Computed values

Within HSE06, Mn2P (P4/nmm, no. 129) (in the Mn2As lattice) is found to have a magnetic moment of 2.96 Bohr magnetons per atom.
FePt3B2 (Fmm2, no. 42) was studied in HISS, where its magnetic moment equals 0.61 Bohr magnetons per atom.
Co2Ge (Fm-3m, no. 225) was studied in PBEsol (remark: doubtful), where its magnetic moment equals 0.16 Bohr magnetons per atom.
TiFeCoSi (F-43m) (-0.75% biaxial strain in the (001) plane) was studied in PBEsol, where its magnetic moment equals 0.25 Bohr magnetons per atom. In experiments on unstrained TiFeCoSi (F-43m), the saturation moment per atom is 0.3108 μB (magnetometry).
Within r2SCAN+D3(BJ)-ATM, GeCu2O4 (Fddd, no. 70) is found to have a magnetic moment of 0.00 Bohr magnetons per atom.
MnNiIrSn (Pmmm, no. 47) was studied in r2SCAN, where its magnetic moment equals 1.13 Bohr magnetons per atom.
NaAgFeBr4 (P2/m, no. 10) was studied in r2SCAN, where its magnetic moment equals 0.57 Bohr magnetons per atom.
Pt4Ni6LiAu (I4/mmm, no. 139) (in the Pt4Pd6LiAu lattice) was studied in vdW-DF, where its magnetic moment equals 0.42 Bohr magnetons per atom.
Within HSE12s, 1T-VSe2 (ε = +2% along [0001], all other strain components zero) is found to have a magnetic moment of 0.44 Bohr magnetons per atom.
Within HSE06, RuAlCl6 (R-3m) (+2% uniaxial strain along [0001]) (remark: not the ground state) is found to have a magnetic moment of 0.00 Bohr magnetons per atom.
Within r2SCAN, La2GaNiO6 (R-3, no. 148) is found to have a magnetic moment of 0.10 Bohr magnetons per atom.
Within PBEsol, IrNiCu (P3m1, no. 156) is found to have a magnetic moment of 0.21 Bohr magnetons per atom.
Within optB88-vdW, Fe3Ni4Ga (P4/mmm, no. 123) is found to have a magnetic moment of 1.22 Bohr magnetons per atom.
WNbFe (Imma, no. 74) was studied in AM05, where its magnetic moment equals 0.44 Bohr magnetons per atom.
Within HSE06, ScCo2Ag (P4/mmm, no. 123) is found to have a magnetic moment of 0.51 Bohr magnetons per atom.
Within PBEsol+SOC, MnPtS4 (P-1, no. 2) is found to have a magnetic moment of 0.00 Bohr magnetons per atom.